At the PBEsol level, TaCo2 in Cmmm (remark: without LO-TO splitting) shows an ω_max(Γ) of 285 1/cm.
According to PBEsol, silver perrhenate (AgReO4) in I-4, No. 82 (remark: without LO-TO splitting) has an ω_max(Γ) of 962 1/cm. Measurements on AgReO4 (I41/a) find a highest zone-centre phonon of 943 cm⁻¹ (powder, Raman).
At the PBEsol level, As1 Cd4 Cl2 Sb1 in I-4, No. 82 (remark: without LO-TO splitting) shows an ω_max(Γ) of 231 1/cm.
At the PBEsol level, Ba2 F2 O1 Se2 Zn2 in I4/mmm, No. 139 shows a C13 of 47.08 GPa, a C33 of 74.56 GPa, a C44 of 28.01 GPa, a ν_VRH of 0.320, a longitudinal acoustic velocity (polycrystalline average) of 4.164 km s⁻¹ and a polycrystalline transverse sound velocity of 2.143 km s⁻¹.
At the evGW0@r2SCAN level, calcia (CaO) in P42/mnm, No. 136 shows a calculated band-gap energy of 4.89 eV. Experiment gives CaO (Fm-3m) a band gap of 7.03 eV.
At the GFN1-xTB (tight binding) level, C1 Si9 in I-4, No. 82 shows a lowest optical phonon frequency at Γ (imaginary shown as negative) of 161.1 1/cm.
According to HSE06, V2CSn MAX phase has a lowest optical phonon frequency at Γ (imaginary shown as negative) of 77.25 1/cm.
At the HSE06 level, CsOsF6 in R-3 (-1.5% uniaxial strain along [1-100]) (remark: doubtful: two programs disagree under PBEsol) shows a shortest Cs–X distance (X in the first shell) of 3.144 Å.
At the PBEsol level, Sr2CdSb2 in Cmc21 (-1% uniaxial strain along [001]) shows a calculated band-gap energy of 0.55 eV.
At the GFN1-xTB (tight binding) level, Ag8Ga in I4/mmm (remark: without LO-TO splitting) shows an ω_max(Γ) of 150 1/cm.
According to DSH, zinc-blende BeSe in F-43m (+1.12% shear strain between [001] and [110]) has a calculated smallest direct gap of 5.818 eV. Experimentally, unstrained BeSe (zincblende, F-43m) has a smallest direct gap of 5.5 eV (direct gap at zone centre).
At the PBEsol level, the Zr-Ru compound Zr3Ru in Immm, No. 71 shows a calculated band-gap energy of 0.00 eV.
At the r2SCAN+rVV10 level, rock-salt lead(II) selenide (+6.75% shear strain between [110] and [001]) shows an E(ε) − E(0) of 7.372 meV per atom and a shear stress of 1.210 GPa.
According to PBEsol, Cu2 Ge1 O2 in C2/c, No. 15 has a lowest optical phonon frequency at Γ (imaginary shown as negative) of 40.70 1/cm, an orientationally averaged electronic relative permittivity ε_r,∞ of 9.634 and a direction-averaged n(0) of 3.104.
At the HSE12s level, the Hf-Ir compound HfIr in P4/mmm, No. 123 (remark: without LO-TO splitting) shows an ω_max(Γ) of 137 1/cm.
According to LAK, TiZn5Sb (titanium zinc antimonide) in P4/mmm, No. 123 has a volume of 18.2 Å³ per atom.
At the HSE06 level, copper germanium sulfide (Cu2GeS3) in P31m, No. 157 (remark: doubtful: it includes the strain energy of another functional's geometry) shows an energy difference ΔE with respect to the Cmc21 phase of 125.0 meV per atom.
According to HSE06, the Hf-Pt-Pd-Zn compound HfPtPdZn in I-4m2, No. 119 has a D(E) averaged from about 0.2 eV below to about 0.2 eV above E_F of 0.170 states/eV per atom and an average electron speed at the Fermi level of 3.356 10⁵ m/s.
According to PBEsol, MgCoMn3O8 in P63mc (remark: not the ground state; doubtful: the gap is so narrow that the bands may be inverted) has an orientationally averaged effective hole mass (harmonic average) of 6.201 m0.
According to r2SCAN, the Mg-Sc-Sn compound Mg2ScSn in P4/mmm, No. 123 (+2.4% biaxial strain in the (001) plane) has an a of 4.461 Å, a lattice parameter c of 4.512 Å, a crystal density of 3.926 g/cc, a mean NN distance of 3.154 Å, a shortest Sc–X distance (X in the first shell) of 3.154 Å and a maximum first-shell bond length around scandium of 3.172 Å.
According to PBEsol, Cs2RbTlF4 (cesium rubidium thallium fluoride) in P2/m, No. 10 (remark: without LO-TO splitting) has an ω_max(Γ) of 231 1/cm.
At the r2SCAN+rVV10 level, GeTe in R-3m shows a formation energy per atom of -0.07 eV atom⁻¹. Measurements on GeTe (R3m) find a formation enthalpy of -7.8 kcal/mol (298 K).
At the r2SCAN level, Al2 As1 In2 N3 in Cm, No. 8 (on the lattice of In2Al2N3P) shows a mean NN distance of 2.015 Å and an avg. NN distance at the As site (4 neighbors) of 2.352 Å.
At the HSE06 level, Rb3 Sb1 Te3 in R3m, No. 160 shows a formation energy per atom of -0.85 eV atom⁻¹.
According to r2SCAN+rVV10, ordered Mg0.4Zn0.6S0.6Te0.4 in R3m, No. 160 has a volume of 24.1 Å³ per atom.
At the HSE06 level, magnesium telluride (MgTe) in P42/mnm, No. 136 (at 0.5 GPa) shows a calculated smallest direct gap of 3.328 eV. In experiments on MgTe (F-43m) at ambient pressure, the band gap is 3.5 eV (quoted in the Experimental column of Table 1).
At the PBEsol+DMFT level, RhSb in P213 shows a largest persistent d-electron local moment in the paramagnet of 0.000 μ_B, a largest instantaneous d-electron local moment of 1.140 μ_B and a quasiparticle mass renormalization of 1.080.
At the r2SCAN level, the Ta-Zn compound TaZn5 in P-62m, No. 189 shows a crystal density of 9.632 g/cc, a mean NN distance of 2.584 Å, an a of 5.004 Å, a lattice parameter c of 4.038 Å and an avg. NN distance at the Zn site (12 neighbors) of 2.751 Å.
At the PBEsol level, NaTlS2 in P-6m2 shows a formation energy per atom of -0.52 eV atom⁻¹.
According to r2SCAN, As1 Bi1 Lu2 in R-3m, No. 166 (+1.2% biaxial strain in the (0001) plane) has a D(E) averaged from about 0.2 eV below to about 0.2 eV above E_F of 0.129 states/eV per atom, an E(ε) − E(0) of 2.985 meV per atom and an average in-plane stress (tensile positive) of 1.506 GPa.
According to r2SCAN+D3(BJ), Br2 H1 Y1 in P63/mmc, No. 194 has a C13 of 6.67 GPa, a C33 of 29.31 GPa, a C44 of 6.66 GPa and a ν_VRH of 0.242.
At the r2SCAN+D3(BJ)-ATM level, wurtzite-derived zinc silicon nitride (+5.4% shear strain between [001] and [100]) shows an E(ε) − E(0) of 9.439 meV per atom and a shear stress of 5.480 GPa.